Computed values

crystal	space group	expt.	theory	energy of formation [eV per atom]
CdGa4Sb4S	R3m	-	r2SCAN+rVV10	-0.31
SrB2S4	R-3, no. 148	-	DFT (r2SCAN)	-1.09
layered perovskite BaLa2In2O7	-	-	DFT (r2SCAN)	-2.82
K2Cu(CO3)2	Fdd2, no. 43	-	DFT (r2SCAN)	-1.61
Ge2SbS3	P21/m	-	r2SCAN+rVV10	-0.18
Ba3YScS6	R-3c, no. 167	-	r2SCAN+rVV10	-2.48
pyrochlore Cd2Ru2O7	-	-	DFT (r2SCAN)	-1.21
SrCeAuTeSe2	C2/m, no. 12	-	r2SCAN+rVV10	-1.59
CuSiAsS	R3m, no. 160	-	DFT (r2SCAN)	-0.36
CsSbO2	C2/c	-	DFT (r2SCAN)	-1.64
BaNd2O4	Pnma, no. 62	-	DFT (r2SCAN)	-3.39
La2NiPdO6	P2_1/c, no. 14	-	r2SCAN+U	-2.43
CsAgUSe3	Cmcm, no. 63	-	r2SCAN+rVV10	-1.31
NiGeF6	R-3, no. 148	-	r2SCAN+U	-2.55
B2 PdCu	-	formation enthalpy = -25.3 kJ/mol	DFT (r2SCAN)	-0.12
ZrV3O9	Cc	-	r2SCAN+U	-2.67